Computed values

At the rev-vdW-DF2 level, FeSe (P63/mmc) shows a Drude plasma energy (along c) of 5.552 eV, a resistivity times mean free path, ρλ (mean over directions) of 8.830 10⁻¹⁶ Ω m², a resistivity times mean free path, ρλ (in the basal plane) of 10.20 10⁻¹⁶ Ω m² and a resistivity times mean free path, ρλ (along c) of 6.960 10⁻¹⁶ Ω m². Measurements on FeSe (P4/nmm) find a plasma energy of 1.36 eV (roughly, in the basal plane, from two Drude terms together, at 8 and 300 K, by infrared and optical reflectance, on a film).

At the PBE level, RuCo (P-3m1) shows a Drude plasma energy (along c) of 6.549 eV, a resistivity times mean free path, ρλ (mean over directions) of 5.570 10⁻¹⁶ Ω m², a resistivity times mean free path, ρλ (in the basal plane) of 5.975 10⁻¹⁶ Ω m² and a resistivity times mean free path, ρλ (along c) of 4.906 10⁻¹⁶ Ω m².

At the PBEsol level, AgCuSn2 (P3m1) (on the lattice of AgCuAl2) (remark: doubtful) shows a Drude plasma energy (along c) of 9.623 eV.

At the PBE level, MoIrAgCu (P3m1) (remark: doubtful) shows a Drude plasma energy (along c) of 4.470 eV.